barium chromate(VI) (BaCrO$_4$) (Cmcm, No. 63); v2-sregTM; computed smallest direct gap: 2.731 eV; vs experiment: BaCrO4 (Pnma): optical gap 2.63 eV (at an unstated temperature)
wurtzite CdO (P63mc), (11-20) surface, 3.6 Å film; DFT (PBEsol); computed smallest direct gap: 1.382 eV; vs experiment: bulk CdO (rock salt, Fm-3m): smallest direct gap 2.3 eV
RbKMgH4 (I4mm); HSE06 hybrid DFT; computed smallest direct gap: 4.716 eV
aluminum monophosphide (AlP) (P4$_2$/mnm, No. 136); HSE06 hybrid DFT; computed smallest direct gap: 2.596 eV; vs experiment: AlP (zincblende, F-43m): smallest direct gap 3.62 eV (300 K, excitonic gap, photoluminescence)
AgCsTeCl$_6$ (P312, No. 149), (11$\bar{2}$0) slab, 10.4 Å slab; HSE06 hybrid DFT; computed smallest direct gap: 2.871 eV
ZnSnCdO$_3$ (P2$_1$/m, No. 11), (010) slab, 6.6 Å slab; DFT-LDA (remark: doubtful); computed smallest direct gap: 1.012 eV
CoAsO$_4$ (C2/m, No. 12); sX-LDA; computed smallest direct gap: 5.195 eV
CdBeSe$_2$ (Pna2$_1$, No. 33), (010) slab, 11.9 Å slab; HSE06 hybrid DFT; computed smallest direct gap: 3.160 eV
MgLiKO$_2$ (C2/m, No. 12); HSE06 hybrid DFT; computed smallest direct gap: 5.168 eV
ZnCd$_2$Mg$_2$S$_5$ (Imm2, No. 44); r2SCAN+D3(BJ)-ATM; computed smallest direct gap: 2.559 eV
KCsS (P4/nmm, No. 129), (100) slab, 15.1 Å slab; MVS; computed smallest direct gap: 2.761 eV
YbCsI$_3$ (Pnma, No. 62), (001) slab, 8.3 Å slab; HSE06 hybrid DFT (remark: 4f levels left out); computed smallest direct gap: 4.830 eV
ZnSnSSe (P3m1, No. 156), isolated sheet, 3 monolayers; HISS; computed smallest direct gap: 1.950 eV; hole mass (harmonic mean over directions): 2.321 m_e
SrAu2SiSe4 (I222), (100) surface, 16.4 Å film; HSE06 hybrid DFT; computed smallest direct gap: 2.032 eV
GaIn$_3$NAs$_3$ (Cm, No. 8), (010) slab, 6.0 Å slab; HSE06 hybrid DFT; computed smallest direct gap: 1.356 eV
Na4TlI5 (Immm), (010) surface, 13.2 Å film; HISS+SOC; computed smallest direct gap: 3.955 eV
BaZnTiSe4, (100) film, about 12 Å thick (on the ordered crystal's own axes); HSE06 hybrid DFT; computed smallest direct gap: 2.830 eV
MoW$_4$S$_7$Se$_3$ (Cm, No. 8), isolated sheet, 1 monolayer; HSEsol+SOC; computed smallest direct gap: 1.949 eV
CdAg$_2$SiSe$_2$Te$_2$ (Fmm2, No. 42); r2SCAN meta-GGA; computed smallest direct gap: 0.550 eV
CaOCl (C2/m, No. 12), isolated sheet, 3 monolayers; r2SCAN+D3(BJ)-ATM; computed smallest direct gap: 3.715 eV
Pt$_4$HfS$_2$Se$_8$ (Cm, No. 8); HSE06+D3(BJ); computed smallest direct gap: 0.652 eV
LaSeO3F (P21/m), (010) surface, 14.7 Å film; HSE12s (remark: doubtful: the cells may differ in a second way, such as a distortion that only some of them made, so their differences needn't come from the stated change); computed smallest direct gap: 5.788 eV
AlBiO$_3$, (100)-oriented film, thickness t ≈ 8 Å (ordered-cell indices); HSEsol; computed smallest direct gap: 3.585 eV
Cu$_2$YLaO$_4$ (P$\bar{3}$m1, No. 164), (11$\bar{2}$0) slab, 5.5 Å slab; r2SCAN meta-GGA; computed smallest direct gap: 1.992 eV